When Cu$_{5}$Li$_{4}$ (space group I4/mmm, no. 139) is calculated with PET-OMat-S (machine-learned potential), the atomic volume is 12.6 A^3/atom.

We ran PBEsol on Co$_{3}$Fe$_{3}$Cu$_{2}$ (space group Cmmm, no. 65) and found that its atomic volume is 10.9 A^3/atom.

When MgIrLi2 (space group I4/mmm) is calculated with SG4, the atomic volume is 14.4 A^3/atom.

When Ti$_{6}$In$_{2}$N (space group P-3m1, no. 164) is calculated with r²SCAN, the atomic volume is 16.2 A^3/atom.

When SrCaB4C4 (space group I422) is calculated with r²SCAN, the atomic volume is 11.3 A^3/atom.

We ran HSE06 on InAl$_{2}$P$_{2}$As (space group Imm2, no. 44) and found that its atomic volume is 22.9 A^3/atom.

When HfSnS$_{2}$Te$_{2}$ (space group Imma, no. 74) (biaxially strained by +2.4% in the (001) plane) is calculated with rev-vdW-DF2, the atomic volume is 28.8 A^3/atom.

We ran MACE-MPA-0 (machine-learned potential) on HfTiV$_{2}$Si$_{4}$ (space group Pmmm, no. 47) and found that its atomic volume is 14.3 A^3/atom.

We ran HSE06 on In$_{7}$Te (space group Fm-3m, no. 225) (under uniaxial strain of -0.75% in the [110] direction) (remark: doubtful: the k-mesh, or the interpolation on it, may be too coarse) and found that its atomic volume is 28.2 A^3/atom.

We ran SevenNet-l3i5 (machine-learned potential) on Rh$_{2}$CoGe (space group I4/mmm, no. 139) and found that its atomic volume is 13.5 A^3/atom.

We ran PET-OMAD-S (machine-learned potential) on In$_{3}$Ag$_{2}$Co$_{2}$Sb$_{3}$ (space group P3m1, no. 156) (at p = 8 GPa) and found that its atomic volume is 19.1 A^3/atom.

We ran AM05 on SrAg$_{4}$Sn (space group F-43m, no. 216) and found that its atomic volume is 20.9 A^3/atom.

When HfCo$_{2}$Ni$_{2}$Ga$_{3}$ (space group P-4m2, no. 115) is calculated with r²SCAN, the atomic volume is 12.6 A^3/atom.

We ran rVV10 on C$_{6}$H$_{6}$F$_{8}$O$_{6}$ (space group C2/c, no. 15) (at p = 2 GPa) and found that its atomic volume is 9.2 A^3/atom. When C6H6F8O6 (C2/c) at ambient pressure is measured, the volume is 11.06 Å³/atom (293 K, diffraction).

We ran PBEsol on GeC (space group P2$_{1}$/m, no. 11) (at p = 2.5 GPa) and found that its atomic volume is 11.7 A^3/atom.

We ran PET-MAD-S 1.6 (machine-learned potential) on CsRbCu$_{2}$F$_{6}$ (space group I422, no. 97) (at p = 4 GPa) and found that its atomic volume is 14.0 A^3/atom.